Simulation summary

## monoclinic HfSnS$_{2}$Se$_{2}$ (Pm), atomically thin sheet, 1L nanosheet
DFT-r2SCAN results
remark: doubtful: it includes the strain energy of another functional's geometry
ΔE$_{f}$: -1.0 eV per atom

## hexagonal TlBi$_{2}$ (P6/mmm), (11-20) slab, 8.6 Å thick film
DFT-r2SCAN results
remark: doubtful
density of states N(E) averaged over approximately E$_{F}$ ± 0.2 eV: 0.465 states/eV per atom

## rhombohedral CuCrS$_{2}$ (R3m), neutral S self-interstitial ($\mathrm{S_{i}}$), supercell of 28 atoms
DFT-r2SCAN results
maximum host-atom displacement Δr$_{max}$: 0.621 angstrom

## FeB-type TiSi, (001) slab, 5.0 Å thick film
BLYP results
density of states N(E) averaged over approximately E$_{F}$ ± 0.2 eV: 1.234 states/eV per atom

## PbSiGe2 (P-4m2)
DFT (LDA) results
mean atomic volume: 26 Å³ per atom

## cuprite-type Ag$_{2}$O, (111) slab, 10.9 Å thick film
PBE+D4 results
calculated smallest direct gap: 0.371 eV
experiment: bulk Ag2O (Pn-3m): band gap = 1.46 eV

## hexagonal Na$_{3}$Bi (P6$_{3}$/mmc), (0001) slab, 14.4 Å thick film
DFT-PBEsol results
VBM depth below vacuum: 2.8 eV

## tetragonal Hf$_{2}$Si (I4/mcm)
RPBE results
density of states N(E) averaged over approximately E$_{F}$ ± 0.4 eV: 0.433 states/eV per atom

## monoclinic Ge$_{2}$STe (Cm), (010) slab, 8.1 Å thick film
SevenNet-0 (machine-learned potential) results
surface energy σ: 0.2 J m-2

## orthorhombic BC$_{2}$N (Pmm2), neutral missing B atom ($\mathrm{v_{B}}$), supercell of 32 atoms
DFT-PBE results
remark: doubtful: the moment doesn't fit the electron count, so bands are partly filled on this k-mesh
net spin magnetic moment per cell: 0.563 μB
largest local magnetic moment (spin contribution): 0.188 μB

## orthorhombic NbW (Cmmm), (100) slab, 8.0 Å thick film
WC results
workfunction: 3.3 eV

## cubic Sc$_{6}$In$_{2}$CN (Fm-3m), Ga-on-In substitution ($\mathrm{Ga_{In}}$), 1 out of 8
PET-MAD-S 1.6 (machine-learned potential) results
ΔE$_{sub}$: 0.0 eV

## triclinic Se$_{2}$S$_{7}$ (P1)
rev-vdW-DF2 results
remark: doubtful
direction-averaged hole mass m$_{h}$ (harmonic mean): 0.583 m_0

## monoclinic YSc$_{4}$Al$_{2}$N$_{7}$ (Cm)
SevenNet-0 (machine-learned potential) results
mean atomic volume: 11 Å³ per atom

## rhombohedral PbSnSTe (R3m), As-on-Te substitution ($\mathrm{As_{Te}}$), 1 out of 7
SevenNet-l3i5 (machine-learned potential) results
ΔE$_{sub}$: 0.5 eV

## Sn3GeC4, sheet
DFT-PBEsol results
VBM depth below vacuum: 4.7 eV

## Co2CeSi2 (I4/mmm, no. 139), neutral cobalt-on-cerium antisite, 25 atoms per supercell
DFT-r2SCAN results
density of states N(E) averaged over approximately E$_{F}$ ± 0.4 eV: 0.976 states/eV per atom

## Bi$_{3}$SbSe$_{6}$, atomically thin sheet
PBE+D3(BJ) results
remark: doubtful
E$_{vac}$ − E$_{CBM}$: 4.9 eV

## monoclinic WMoSi$_{4}$ (C2/m), (100) slab, 7.8 Å thick film
PET-OMAD-S (machine-learned potential) results
surface energy σ: 2.4 J m-2

## MgZn2O3 (C2)
DFT-PBEsol results
calculated energy gap: 1.4 eV
experiment: MgZn2O3 (alloy, P63mc): band gap = 3.99 eV (film, optical transmission)

## hexagonal NbWTe4 (P-6m2), neutral Nb-on-Te antisite (NbTe) (next to 3 W), vs. pure elements, 24 atoms/cell
rev-vdW-DF2 results
E$_{f}$: 2.7 eV

## rhombohedral Na$_{2}$Li$_{4}$InSb (R-3m)
DFT-PBEsol results
lattice parameter a: 4.808 angstrom
c: 24.21 angstrom

## trigonal Li$_{2}$BrI (P3m1), neutral missing Br atom ($\mathrm{v_{Br}}$), supercell of 36 atoms
HSE06@PBE results
calculated maximum bandgap in the neighbourhood of the Fermi energy: 2.841 eV
calculated highest occupied to lowest unoccupied eigenvalue gap: 1.120 eV
net spin magnetic moment per cell: 1 μB
largest local magnetic moment (spin contribution): 0.027 μB

## Zintl phase NaTl, (001) slab, 13.4 Å thick film
DFT-PBEsol results
remark: doubtful
density of states N(E) averaged over approximately E$_{F}$ ± 0.2 eV: 0.571 states/eV per atom